First-principles data

BaAgCuSi (R3m) / HSE / calculated band gap: 0.00 eV
ZnYGaSn (Pmmm) / HSE / calculated band gap: 0.00 eV
Ag3AsO4 (R3c), on the lattice of Ag3PO4 / GGA-PBEsol / calculated band gap: 0.21 eV [measured: Ag3AsO4 (P-43n): optical gap = 1.55 eV (from a Tauc plot for direct transitions, at an unstated temperature, by diffuse reflectance, on a powder)]
Li₂CdSiSe₄ (I4̄), -1.6% [100] uniaxial strain / mBJ / calculated band gap: 3.53 eV
CdPb₃Se₃Te (R3m) / GGA-PBEsol / calculated band gap: 0.85 eV
KCaBi (P4/nmm) / HSE / calculated band gap: 1.41 eV
CdTi₂C (R3m) / HSE12 / calculated band gap: 0.00 eV
LiO (dilithium peroxide) (P4₂/mnm), +1.6% [100] uniaxial strain / DD-RSH-CAM / calculated band gap: 9.06 eV [measured: unstrained LiO (P63/mmc): optical gap = 3.0 eV (powder, 295 K, UV/Vis diffuse reflectance)]